First-principles data

We ran r2SCAN on MoSi2-type Zr2Pd and found that its V/N is 20 Å3/atom. Measurements on it find a volume of 19.87 Å³/atom (diffraction).
We ran r2SCAN on tetragonal TlCu2Te2 [I4/mmm] and found that its V/N is 25 Å3/atom.
When orthorhombic Ra2MgH2S2 [Pnma] is calculated with HSE06, the V/N is 25 Å3/atom.
We ran r2SCAN+rVV10 on monoclinic Sb2O3 [P21/c] (non-spin-polarized) and found that its V/N is 17 Å3/atom. Experiment gives Sb2O3 (Fd-3m) a volume of 17.34 Å³/atom (diffraction).
When monoclinic Zn2Si5O12 [C2] is calculated with r2SCAN+rVV10, the V/N is 13 Å3/atom.
We ran r2SCAN on orthorhombic BaGa2Se3S [Ama2] and found that its V/N is 29 Å3/atom.
We ran r2SCAN on orthorhombic Co2Cr3O12 [Pbcn] and found that its V/N is 11 Å3/atom.
When trigonal Pb26BeS27 [P3m1] is calculated with r2SCAN+rVV10, the V/N is 26 Å3/atom.
We ran r2SCAN on Ta2VCo3 [P63/mmc] and found that its V/N is 13 Å3/atom.
We ran r2SCAN+U on Mg15Ni16CrO32 [I4/mmm] and found that its V/N is 9 Å3/atom.
We ran r2SCAN on Na2Ta7Nb2C9 [I4/mmm] and found that its V/N is 13 Å3/atom.
We ran PBEsol on ErRh2Si3 [P6/mmm] and found that its V/N is 15 Å3/atom.
When Na2Ge3P3 [C2/m] is calculated with r2SCAN, the V/N is 23 Å3/atom.
When cubic Ba8Zr3Sb4O24 [Pm-3m] is calculated with r2SCAN, the V/N is 15 Å3/atom.
When tetragonal Ba3ScRhAsO4 [P4/nmm] is calculated with r2SCAN+rVV10, the V/N is 19 Å3/atom.
We ran r2SCAN+rVV10 on orthorhombic ordered SnSe1.5S0.5 [Pmmn] and found that its V/N is 28 Å3/atom.
We ran r2SCANh on triclinic Ag8PbMg16CdGa6S32 [P1] and found that its V/N is 23 Å3/atom.
We ran r2SCAN on CuTcO4 [I-4] and found that its V/N is 21 Å3/atom.
When orthorhombic Ac2TiO5 [Pnma] is calculated with r2SCAN, the V/N is 17 Å3/atom.
We ran PBEsol on hexagonal NaLa3Zn4Sn4 [P-6m2] and found that its V/N is 24 Å3/atom.
We ran r2SCAN on monoclinic Ca2MoTeO8 [P2] and found that its V/N is 13 Å3/atom.
When tetragonal SrTh13RuS13 [P4/mmm] is calculated with r2SCAN+rVV10, the V/N is 23 Å3/atom.
When rhombohedral Mn9Pd10Ge8 [R3] is calculated with r2SCAN, the V/N is 15 Å3/atom.
When orthorhombic Fe7AlB6 [Pmma] is calculated with r2SCAN, the V/N is 9 Å3/atom.